DFT results

Task: estimate the DFT-PBE result for AgCuBr2 in R3m, no. 160.
Answer: formation energy -0.36 eV per atom

Task: estimate the SevenNet-0+D3(BJ) (machine-learned potential) result for In2GaAlO6 in R-3.
Answer: formation energy -2.02 eV per atom

Task: estimate the r2SCAN+rVV10 result for a LiMoC2(11-20) slab in R-3m, no. 166 (film 9.2 angstroms in thickness) (remark: doubtful: it includes the strain energy of another functional's geometry).
Answer: surface energy 1.29 J/m²

Task: estimate the DFT (LDA) result for an ordered Cd0.4Zn0.6S0.6Se0.4(11-20) slab in R3m, no. 160 (film 6.0 angstroms in thickness) (remark: doubtful: it includes the strain energy of another functional's geometry).
Answer: surface energy 0.53 J/m²

Q: What does PBE+D3(BJ)-ATM give for Ti2HfCN2 in C2, no. 5?
A: The density of states within about 0.4 eV of the Fermi level is 0.350 states/eV per atom.

Q: What does DFT-r2SCAN give for Al4As3N in Pm-3m, no. 221?
A: The density is 4.513 g/cm³, the mean distance to the nearest neighbour is 2.517 Å, the lattice constant a is 5.034 Å, the mean distance from N to its 6 nearest neighbours is 2.517 Å and the mean distance from As to its 6 nearest neighbours is 2.517 Å.

Task: estimate the DFT-PBEsol result for ordered AlAs0.75P0.25 in P-43m, no. 215.
Answer: formation energy -0.46 eV per atom

Task: estimate the MACE-MPA-0 (machine-learned potential) result for CdSeO4 in Pmn2_1, no. 31.
Answer: volume 14.3 Å³ per atom

Task: estimate the DFT-PBE result for a C54 TiSi2(100) slab in Fddd, no. 70 (film 3.6 angstroms in thickness).
Answer: surface energy 1.91 J/m²

Q: What does DFT-PBE give for manganese substituting for tin (Mn_Sn) in ordered Sn0.5Ge0.5 in P3m1, no. 156 (1 of 18 replaced) (remark: doubtful: the moment doesn't fit the electron count, so bands are partly filled on this k-mesh)?
A: The net spin moment of the cell is 3.64 μB and the largest spin moment on one atom is 3.456 μB.

Q: What does rev-vdW-DF2 give for a freestanding sheet of ordered WS1.5Se0.5 in Cm, no. 8 (1-layer-thick film) (remark: doubtful)?
A: The electron affinity is 3.52 eV.

Task: estimate the DFT-r2SCAN result for a neutral lanthanum-site vacancy (V_La) in L12 LaPd3 in Pm-3m, no. 221 (32-atom supercell).
Answer: mean outward shift of the defect site's first shell of neighbours -0.104 Å and largest shift of a host atom 0.104 Å

Q: What does DFT-PBEsol give for ordered Ge0.5Si0.5O2 in P2_1/c, no. 14 (remark: doubtful: it includes the strain energy of another functional's geometry)?
A: The formation energy is -2.22 eV per atom.

Task: estimate the DFT (LDA) result for BN in P-6m2.
Answer: calculated smallest direct gap 4.322 eV
In experiments on BN (hexagonal (layered), P63/mmc), the smallest direct gap is 6.42 eV (film, 300 K, photocurrent excitation spectroscopy).

Task: estimate the SevenNet-0 (machine-learned potential) result for the (11-20) surface of InAlSbBi in R3m (9.2 Å film).
Answer: surface energy 0.35 J/m²

Q: What does HSE06@PBE give for a hexagonal ZnTe(10-10) slab in P6_3mc, no. 186 (film 3.8 angstroms in thickness)?
A: The calculated band gap is 2.95 eV.
When ZnTe (P63mc) is measured, the band gap is 2.3 eV (nanostructure, micro-photoluminescence of single nanowires at room temperature).

Q: What does DFT-PBE give for a Ta2NbC3(10-10) slab in P-3m1, no. 164 (film 11.0 angstroms in thickness)?
A: The density of states within about 0.2 eV of the Fermi level is 0.416 states/eV per atom.

Task: estimate the vdW-DF-cx result for palladium substituting for nickel (Pd_Ni) in C15 HfNi2 in Fd-3m, no. 227 (1 of 16 replaced) (remark: doubtful: it includes the strain energy of another functional's geometry).
Answer: substitution energy 0.08 eV

Task: estimate the DFT-PBE result for a Ga2NP(11-20) slab in P3m1, no. 156 (film 3.6 angstroms in thickness).
Answer: surface energy 0.24 J/m²

Task: estimate the HSE06@PBE result for a (110) slab of MgO (thickness ≈ 12 Å).
Answer: electron affinity 2.27 eV

Task: estimate the DFT-PBEsol result for ordered MoGe0.5Si1.5 in Amm2, no. 38.
Answer: volume 13.7 Å³ per atom

Task: estimate the DFT-PBE result for LaB6 in Pm-3m (remark: doubtful: it includes the strain energy of another functional's geometry).
Answer: formation energy -0.56 eV per atom
As measured, it has a formation enthalpy of -400 kJ/mol (cubic hexaboride).

Task: estimate the DFT-r2SCAN result for ordered Si0.5Sn0.125Ge0.375 in P-43m, no. 215.
Answer: transverse speed of sound in a polycrystal 3.704 km/s and elastic Debye temperature 430.3 K

Q: What does PBE+D3(BJ) give for a sheet of CuGaBr4 in P2/m (1 layer)?
A: The electron affinity is 4.67 eV.

Task: estimate the WC result for tiemannite (HgSe).
Answer: volume 29.4 Å³ per atom
Experiment gives it a volume of 28.07 Å³/atom (diffraction).

Task: estimate the r2SCAN+rVV10 result for tellurium substituting for bromine (Te_Br) in matlockite-type BaFBr in P4/nmm, no. 129 (12.5% Te doping).
Answer: net spin moment of the cell 1 μB and largest spin moment on one atom 0.427 μB

Q: What does PBE+D3(BJ) give for the (0001) face of low quartz (SiO2) (film 5.5 angstroms in thickness)?
A: The electron affinity is 4.82 eV.
Experimentally, SiO2 (amorphous) has an electron affinity of 0.9 eV (298 K).

Q: What does rigid-ion Morse (force field) give for BaSrTiSnO6 in Pmmm, no. 47?
A: The shear modulus (Hill average) is 90.87 GPa, the Young's modulus (Hill average) is 229.2 GPa and the highest zone-centre vibration of the computed cell is 751.4 cm⁻¹.

Q: What does PET-OMAD-S (machine-learned potential) give for antimony substituting for silicon (Sb_Si) in cubic V3Si (1 of 8 replaced)?
A: The substitution energy is 1.19 eV.

Q: What does DFT-PBEsol give for ScAl5N6 in C2/m, no. 12?
A: The calculated band gap is 2.56 eV.

Task: estimate the DFT-PBEsol result for an anatase HfO2(001) slab (film 7.8 angstroms in thickness).
Answer: electron affinity 2.14 eV
Experimentally, HfO2 (phase not stated) has an electron affinity of 2.5 eV.

Q: What does GLLB-SC give for a freestanding sheet of 2H epsilon-GaSe (4L)?
A: The calculated smallest direct gap is 1.893 eV.
Experimentally, bulk GaSe (ε, P-6m2) has a smallest direct gap of 2.03 eV (single crystal, 300 K, from excitonic lineshape fit to absorption edge, E perpendicular to c, optical absorption).